Simulation summary

Q: What does rigid-ion Morse (force field) give for MgSiO3 (C2/m, monoclinic)?
A: The cell volume per atom is 10.2 Å^3/atom.
In the lab, MgSiO3 (Pbca) shows a volume of 10.39 Å³/atom (diffraction).

Task: estimate the DFT-PBEsol result for YBiAlN3 (Imm2, orthorhombic) (at 4 GPa).
Answer: cell volume per atom 12.9 Å^3/atom

Q: What does DFT-r2SCAN give for rock-salt ZrN (Fm-3m, cubic) (-1% biaxial strain in the (001) plane)?
A: The cell volume per atom is 11.9 Å^3/atom.
In the lab, unstrained ZrN (Fm-3m) shows a volume of 11.99 Å³/atom (diffraction).

Q: What does SevenNet-0 (machine-learned potential) give for Al (Fm-3m)?
A: The cell volume per atom is 16.5 Å^3/atom.
As measured, it has a volume of 16.41 Å³/atom (diffraction).

Q: What does PET-OMat-S (machine-learned potential) give for AlCu (Cmmm)?
A: The cell volume per atom is 13.8 Å^3/atom.
In experiments on AlCu (C2/m), the volume is 14.03 Å³/atom (diffraction).

Q: What does PBE+D3(BJ) give for In2PI (P3m1, trigonal) (+0.8% biaxial strain in the (0001) plane)?
A: The cell volume per atom is 29.0 Å^3/atom.

Q: What does MEAM (force field) give for MnCo (Pm-3m, cubic)?
A: The cell volume per atom is 11.4 Å^3/atom.

Q: What does DFT (LDA) give for ordered Sn0.25Ge0.125Si0.625 (Pm, monoclinic) (+4.5% biaxial strain in the (100) plane)?
A: The cell volume per atom is 24.7 Å^3/atom.

Task: estimate the RPBE result for ZnO (F-43m) (-1% biaxial strain in the (111) plane).
Answer: cell volume per atom 12.7 Å^3/atom
In the lab, unstrained ZnO (P63mc) shows a volume of 11.90 Å³/atom (293 K, diffraction).

Q: What does DFT-PBEsol give for InGa2Sb3 (Imm2, orthorhombic) (at 1 GPa)?
A: The cell volume per atom is 29.9 Å^3/atom.

Task: estimate the DFT-PBE result for HfNi3Si2Ge2 (Pm, monoclinic) (at 3 GPa).
Answer: cell volume per atom 14.6 Å^3/atom

Q: What does DFT-PBEsol give for SnGe2O6 (C2/c) (+1% biaxial strain in the (001) plane)?
A: The cell volume per atom is 13.6 Å^3/atom.

Task: estimate the EAM (force field) result for Fe2PtNi5 (Pmm2) (+1% uniaxial strain along [001]).
Answer: cell volume per atom 11.3 Å^3/atom

Task: estimate the PET-MAD-S 1.6 (machine-learned potential) result for ordered Hf0.5Zr0.5N (P4mm, tetragonal) (-1% biaxial strain in the (001) plane).
Answer: cell volume per atom 11.7 Å^3/atom

Task: estimate the DFT-PBE result for fluorite-type LuH2 (Fm-3m) (-0.5% biaxial strain in the (111) plane).
Answer: cell volume per atom 10.4 Å^3/atom
Measurements on unstrained LuH2 (Fm-3m) find a volume of 10.62 Å³/atom (diffraction).

Q: What does DFT-PBEsol give for GeSi2O6 (C222, orthorhombic) (-0.8% uniaxial strain along [001])?
A: The cell volume per atom is 14.8 Å^3/atom.

Task: estimate the SevenNet-0 (machine-learned potential) result for TiHfCSi (R3m, rhombohedral) (at 6 GPa).
Answer: cell volume per atom 13.9 Å^3/atom

Q: What does DFT-r2SCAN give for rock-salt LaSb (Fm-3m, cubic) (+1% biaxial strain in the (001) plane)?
A: The cell volume per atom is 36.0 Å^3/atom.
Experimentally, unstrained LaSb (Fm-3m) has a volume of 34.17 Å³/atom (diffraction).

Q: What does rev-vdW-DF2 give for Pb2Si4C3Ge3 (P3m1)?
A: The cell volume per atom is 18.2 Å^3/atom.

Task: estimate the r2SCAN+rVV10 result for NbTe2 (R3m, rhombohedral).
Answer: cell volume per atom 27.1 Å^3/atom
Measurements on NbTe2 (C2/m) find a volume of 26.20 Å³/atom (diffraction).

Task: estimate the PET-OMat-S (machine-learned potential) result for Hf3PtSi4 (Pm).
Answer: cell volume per atom 17.0 Å^3/atom

Q: What does DFT-PBE give for TmFePd3C (Pnma)?
A: The cell volume per atom is 15.0 Å^3/atom.

Q: What does r2SCAN+rVV10 give for AlB2As3 (P3m1, trigonal) (+0.8% biaxial strain in the (0001) plane)?
A: The cell volume per atom is 17.4 Å^3/atom.

Task: estimate the DFT-r2SCAN result for full-Heusler LiIrGa2 (-1.5% biaxial strain in the (001) plane).
Answer: cell volume per atom 13.7 Å^3/atom
Measurements on unstrained LiIrGa2 (Fm-3m) find a volume of 13.53 Å³/atom (diffraction).

Q: What does GFN1-xTB (tight binding) give for Ru11Ni (Pmm2)?
A: The cell volume per atom is 14.0 Å^3/atom.

Task: estimate the MACE-MPA-0 (machine-learned potential) result for NaCrWS4 (P2/m).
Answer: cell volume per atom 20.2 Å^3/atom

Q: What does PET-OMat-S (machine-learned potential) give for rock-salt SnSb?
A: The cell volume per atom is 29.5 Å^3/atom.
In the lab, it shows a volume of 28.79 Å³/atom (diffraction).

Q: What does SevenNet-l3i5 (machine-learned potential) give for Ta2Nb4C3 (P-3m1) (-0.75% uniaxial strain along [1-100])?
A: The cell volume per atom is 14.2 Å^3/atom.

Task: estimate the AM05 result for In (Im-3m, cubic).
Answer: cell volume per atom 26.3 Å^3/atom
Experimentally, In (I4/mmm) has a volume of 26.14 Å³/atom (diffraction).

Q: What does MACE-MPA-0 (machine-learned potential) give for HfVS4 (Pc, monoclinic)?
A: The cell volume per atom is 18.2 Å^3/atom.

Task: estimate the DFT-PBEsol result for Ga5P4Sb (I-4m2).
Answer: cell volume per atom 21.6 Å^3/atom

Q: What does PET-OMat-S+D3(BJ) (machine-learned potential) give for ringwoodite (Mg2SiO4)?
A: The cell volume per atom is 9.4 Å^3/atom.
When it is measured, the volume is 9.36 Å³/atom (diffraction).